GGA-PBEsol predicts that BaPd2Cd in Pmmn has an atomic volume of 24.6 Å3/atom. r²SCAN predicts that Pb4GeS5 in I4 (-2.4% biaxial strain in the (001) plane) has an atomic volume of 24.7 Å3/atom. rev-vdW-DF2 predicts that AsS2 in P21 has an atomic volume of 21.8 Å3/atom. GGA-PBEsol gives high-temperature V3O5 in C2/c (at 7.5 GPa) an atomic volume of 9.6 Å3/atom. Experiment gives V3O5 (C2/c) at ambient pressure a volume of 10.17 Å³/atom (diffraction).